Calculations on MgAl2TiO6 (R-3) with mTASK (remark: doubtful) yield a hole conductivity effective mass (directional harmonic mean) of 1.126 m_e. Calculations on Cd3HgZn2Te6 (Cm) with PBEsol+D3(BJ) (remark: doubtful: it includes the strain energy of another functional's geometry) yield an E_f of -0.22 eV/atom. With HSE06, we obtain for Zr3SnO8 (P-43m) a theoretical direct band gap of 5.843 eV. With HSE06, we obtain for TiAl5 (C2/m) (in the NiAl5 lattice) a theoretical electronic band gap of 0.00 eV. With r2SCAN, we obtain for Ni3Sn4 (C2/m) (at 10 GPa) a lowest Γ-point phonon frequency excluding acoustic modes (imaginary reported as negative) of 106.6 cm⁻¹. With PET-MAD-S 1.6+D3(BJ) (machine-learned potential), we obtain for RbKCdTe2 (I-4m2) a lowest Γ-point phonon frequency excluding acoustic modes (imaginary reported as negative) of 17.71 cm⁻¹. With SOGGA, we obtain for MoRu2RhAl2 (P4mm) a mean density of states in a window of roughly ±0.2 eV centred on E_F of 0.559 states/eV per atom. With RS-DDH, we obtain for Rb3TeH (Pm-3m) a theoretical electronic band gap of 4.08 eV. With optB88-vdW, we obtain for ZrVNbN3 (P3m1) (in the ZrTiNbN3 lattice) a mean density of states in a window of roughly ±0.2 eV centred on E_F of 0.644 states/eV per atom. Experimentally, Mg2Y (P63/mmc) has a volume of 25.47 Å³/atom (diffraction). Calculations on Mg2Y (Fd-3m) with r2SCAN yield an atomic volume of 26.0 Å³/atom. With PBEsol, we obtain for CdRuF6 (R-3) a net magnetic moment μ of 0.25 μB per atom. Calculations on In6NP2As3 (P3m1) ((0001) plane strained biaxially by +2%, remaining dimensions unchanged) with GFN1-xTB (tight binding) yield an E_strained − E_unstrained of 7.781 meV/atom and an avg. in-plane stress (+ = tension) of 2.371 GPa. With HSE06, we obtain for Ba2ZnF6 (P-3m1) ([0001] axis strained uniaxially by -0.75%) a theoretical electronic band gap of 8.33 eV. With PBEsol, we obtain for BaAg2TiF8 (P2/m) ((100) in-plane biaxial strain of +0.75%) an E_strained − E_unstrained of 0.366 meV/atom and an avg. in-plane stress (+ = tension) of 0.543 GPa. With PBEsol, we obtain for MnInGaTe4 (I-4) (remark: not the ground state) a ρ of 5.650 g/cm^3, an avg. NN distance r_NN of 2.670 Å, a lattice constant a of 6.038 Å, a c-axis length of 12.09 Å and a ⟨d⟩ from the Mn site to its 4 NNs of 2.692 Å. Calculations on 1T-VSe2 ((0001) in-plane biaxial strain of +1.6%) with HSE06+D3(BJ) yield a theoretical electronic band gap of 0.00 eV.